crystal & symmetry & method & volume [Å³ per atom] & lab value \\
\hline
rutile HfO2 & P42/mnm & PW91 & 13 & HfO2 (P21/c): volume = 11.53 Å³/atom (diffraction) \\